First-principles data

DFT (PBEsol) predicts that TaSi₃C₂Ge₂ [Pm, #6] has a D(E) averaged from about 0.2 eV below to about 0.2 eV above E_F of 0.182 states/eV per atom.
r²SCAN+rVV10 gives Mn3Fe8Co [R32] (-2.25% uniaxial strain along [1-100]) a D(E) averaged from about 0.4 eV below to about 0.4 eV above E_F of 1.215 states/eV per atom.
DFT (PBEsol) gives IrO2 [P42/mnm] a C33 of 667.0 GPa, a C44 of 112.2 GPa and a ν (Hill average) of 0.344.
DFT-LDA predicts that HoB2 [P6/mmm] has a total magnetic moment per atom of 1.39 μB/atom. Experimentally, HoB2 (P6/mmm) has a saturation moment per atom of 3.003 μB (single crystal, 2 K, SQUID magnetization at 5 T along the easy axis).